{"formula": "Pm6ZnS4", "sg": "Cmcm, no. 63", "xc": "r2SCAN+rVV10", "remark": "4f moments left out; the magnetic order is undecided", "highest magnetic moment on any atom [Bohr magnetons]": 0.07, "net magnetization [T]": 0.03, "spin polarization ratio at the Fermi energy (absolute value) [%]": 6}
{"formula": "hafnium titanate", "sg": "P21212, no. 18", "xc": "r2SCAN meta-GGA", "net magnetization [μB per atom]": 0.00}
{"formula": "lithium zinc antimonide", "sg": "P63mc, no. 186", "xc": "HSE06+D3", "calculated lowest direct bandgap [eV]": 1.00, "calculated E_gap with SO coupling [eV]": 0.67, "density ρ [g/cm3]": 5.64, "formation energy ΔE_cp relative to the most competing phases [meV/atom]": -68, "measured": "density = 5.222 g/cm³ (GaGeLi type)"}
{"formula": "LaYZnAl3", "sg": "R3m, no. 160", "case": "spin-orbit: if heavy", "xc": "r2SCAN meta-GGA", "300 K resistivity of 8-nm-wide square nanowires from r2SCAN, corrected for spin-orbit interaction where applicable [μΩ·cm]": 60.9}
{"formula": "ZrSi2O6", "sg": "C2/c, no. 15", "xc": "r2SCAN meta-GGA", "density ρ [g/cm3]": 3.50, "formation energy ΔE_cp relative to the most competing phases [meV/atom]": 58, "atomisation energy per atom [eV/atom]": 6.77}
{"formula": "NaMn3I8", "sg": "R-3m, no. 166", "xc": "Boltzmann equation in r2SCAN+rVV10", "off-diagonal share of the phonon thermal conductivity at 300 K (r2SCAN including dispersion interactions) [%]": 14.37, "r2SCAN+vdW average phonon linewidth-to-frequency ratio at 300 K [%]": 5.7}
{"formula": "In2C4As2N2H16S7", "sg": "C2/c", "xc": "r2SCAN+rVV10", "net magnetization [μB per atom]": 0.00}
{"formula": "Nd2N", "sg": "R-3m", "xc": "r2SCAN meta-GGA", "density ρ [g/cm3]": 6.84, "formation energy ΔE_cp relative to the most competing phases [meV/atom]": 42, "density of states at the Fermi level [per eV per atom]": 0.37}
{"formula": "cadmium ferrite (CdFe2O4)", "xc": "r2SCAN+U", "calculated Kane energy E_P of the lowest direct interband transition [eV]": 0.04, "calculated absorption onset relative to the band gap [eV]": 0.08, "birefringence at a wavelength of 589 nm": 0.006, "n(589 nm)": 2.56, "measured": "refractive index = 2.39 (at 589 nm)"}
{"formula": "ternary skutterudite Ge3Ir2Se3", "sg": "R-3", "xc": "r2SCAN meta-GGA", "ε_∞ (r2SCAN)": 13.57}
{"formula": "trititanium aluminide", "sg": "P63/mmc, no. 194", "case": "(30-31)-oriented surface", "xc": "r2SCAN meta-GGA", "work function [eV]": 3.88}
{"formula": "breithauptite (nickel antimonide)", "xc": "r2SCAN, with a core hole", "mean E_B(Ni 2p3/2) with the core hole included [eV]": 852.67, "site-to-site spread in Ni 2p3/2 binding energy (max − min) [eV]": 0.00}
{"formula": "NaV2O5", "sg": "Pmmn", "xc": "r2SCAN+U", "density ρ [g/cm3]": 3.49, "formation energy ΔE_cp relative to the most competing phases [meV/atom]": -4, "measured": "NaV2O5 (α', Pmn21): density = 3.42 g/cm³ (directly measured density)"}
{"formula": "HfIrZn", "sg": "Pnma, no. 62", "case": "(001)-oriented surface", "xc": "r2SCAN meta-GGA", "surface energy σ [J/m2]": 2.03}
{"formula": "Ca2Cu3Ga6", "sg": "P-62m, no. 189", "xc": "r2SCAN meta-GGA", "shear modulus [GPa]": 37, "E-modulus [GPa]": 94}
{"formula": "Ba2AuScO4", "sg": "P4/mmm, no. 123", "xc": "r2SCAN meta-GGA", "cell volume per atom [Å³ per atom]": 17.7}
{"formula": "Zr2(AsO4)2(SO4)", "sg": "Pc", "xc": "r2SCAN+rVV10", "density ρ [g/cm3]": 3.58, "formation energy ΔE_cp relative to the most competing phases [meV/atom]": 1, "atomisation energy per atom [eV/atom]": 5.50}
{"formula": "BiGaO3", "sg": "Pcca, no. 54", "xc": "HSE06 hybrid DFT", "κ_L along the highest-κ_L direction (BTE, HSE06, 300 K) [W/mK]": 4.26}
{"formula": "Hf2ZnSb3", "sg": "P-4m2, no. 115", "xc": "r2SCAN meta-GGA", "ΔH_f [eV/atom]": -0.45}
{"formula": "vanadium monoxide", "sg": "Pmmn, no. 59", "case": "(101)-oriented surface", "xc": "r2SCAN meta-GGA", "ionization energy [eV]": 1.98}
{"formula": "Ag2CdSiSe4", "sg": "Pmn21", "case": "Ag vacancy", "xc": "a hydrogen-like model (on r2SCAN's band mass)", "remark": "a hydrogen-like estimate", "acceptor charge transition level referenced to the VBM [eV]": 0.09, "depth of the defect's deepest level from the nearer band edge [eV]": 0.09}
{"formula": "Y3ScS6", "sg": "R-3, no. 148", "xc": "r2SCAN+rVV10", "cell volume per atom [Å³ per atom]": 24.3}
{"formula": "monoclinic yttria", "xc": "Boltzmann equation in the hybrid HSE06", "relative coherence contribution to the lattice thermal conductivity at 300 K (BTE, HSE06) [%]": 13.28, "anisotropy factor κ_lat(max)/κ_lat(min) at T = 300 K from the BTE with the HSE06 hybrid functional": 1.34, "lowest principal lattice thermal conductivity κ_lat at T = 300 K with the HSE06 hybrid functional [W/mK]": 3.93, "mode-averaged relative phonon linewidth ⟨Γ/ω⟩ (HSE06 + BTE, 300 K) [%]": 3.70, "direction-averaged lattice thermal conductivity κ_lat at 300 K from the HSE06 phonon BTE [W/mK]": 4.52, "measured": "Y2O3 (Ia-3): thermal conductivity = 14 W/(m K) (293 K)"}
{"formula": "BaBiBS4", "sg": "C2/m, no. 12", "xc": "r2SCAN meta-GGA", "cell volume per atom [Å³ per atom]": 25.6, "measured": "volume = 24.76 Å³/atom (293 K, diffraction)"}
{"formula": "Be2Si2As3P", "sg": "C2, no. 5", "xc": "r2SCAN meta-GGA", "ε_∞ (r2SCAN)": 9.41}
{"formula": "orthorhombic lanthanum gallate", "xc": "r2SCAN+rVV10", "calculated bandgap [eV]": 4.46, "measured": "band gap = 4.4 eV"}
{"formula": "cesium tellurite", "sg": "P321, no. 150", "xc": "r2SCAN meta-GGA", "net magnetization [μB per atom]": 0.00}
{"formula": "Sc6Se5", "sg": "C2/m", "xc": "r2SCAN meta-GGA", "300 K resistivity of 8-nm-wide square nanowires from r2SCAN, corrected for spin-orbit interaction where applicable [μΩ·cm]": 138.9, "Drude relaxation time at 300 K [fs]": 8.4, "phonon contribution to the resistivity at 77 K from Ziman's formula with the r2SCAN functional and any spin-orbit coupling (SOC) correction [μΩ·cm]": 19.09, "r2SCAN plasma frequency [eV]": 2.26, "temperature coefficient of the phonon-limited resistivity at 300 K (r2SCAN, with any spin-orbit correction) [% per K]": 0.359, "resistivity along the most resistive direction divided by that along the least resistive (r²SCAN, any spin-orbit correction included)": 1.15}
{"formula": "Lu2AgHg", "sg": "Fm-3m, no. 225", "xc": "DFT (PBEsol)", "bulk modulus B_0 [GPa]": 84}
{"formula": "Ag2CdSnSe2S2", "sg": "C2, no. 5", "case": "temperature: 300", "xc": "Boltzmann equation in the hybrid HSE06", "Tr(κ_ph)/3 at 300 K at the HSE06 level [W/mK]": 0.943, "HSE06 Boltzmann-transport lattice thermal conductivity κ_l along the poorest-conducting direction at 300 K [W/mK]": 0.81, "anisotropy factor κ_lat(max)/κ_lat(min) at T = 300 K from the BTE with the HSE06 hybrid functional": 1.29, "mean phonon Γ/ω (HSE06, 300 K) [%]": 5.1, "relative coherence contribution to the lattice thermal conductivity at 300 K (BTE, HSE06) [%]": 10.19}
{"formula": "Gd2Mo4O15", "sg": "P-1, no. 2", "case": "(1-10)-oriented surface", "xc": "r2SCAN meta-GGA", "surface energy σ [J/m2]": 0.41}
{"formula": "LiBa2Ge", "sg": "R3m, no. 160", "xc": "r2SCAN, with independent particles", "film extinction coefficient at 365 nm": 1.54, "n_film(365 nm)": 1.58}